Calculated properties

With r2SCAN+rVV10, we obtain for lithium alanate (LiAlH4) [#88] a volume per atom of 8.8 Å³/atom. As measured, LiAlH4 (P21/c) has a volume of 11.47 Å³/atom (diffraction).

With r2SCAN meta-GGA, we obtain for calcium dibromide (CaBr2) [#62] a volume per atom of 28.5 Å³/atom. In the lab, CaBr2 (Pnnm) shows a volume of 32.74 Å³/atom (diffraction).

With r2SCAN+D4, we obtain for thorium nitride fluoride (ThNF) [#166] a volume per atom of 15.6 Å³/atom.

Calculations on Cs2LiAgBr4 [P-4m2] with r2SCAN meta-GGA yield a volume per atom of 33.8 Å³/atom.